First-principles data

Crystal; Symmetry; Theory; V/N [A^3/atom]; expt.
ThAu2Cd; Fm-3m; r2SCAN; 22.5; -
iron monoaluminide; P4/mmm; r2SCAN; 12.6; FeAl (Pm-3m): volume = 12.32 Å³/atom (diffraction)
MnFe2Co3; P4/mmm; r2SCAN; 11.5; -
Y3Ni3Ga8; Cm; PBEsol; 16.8; -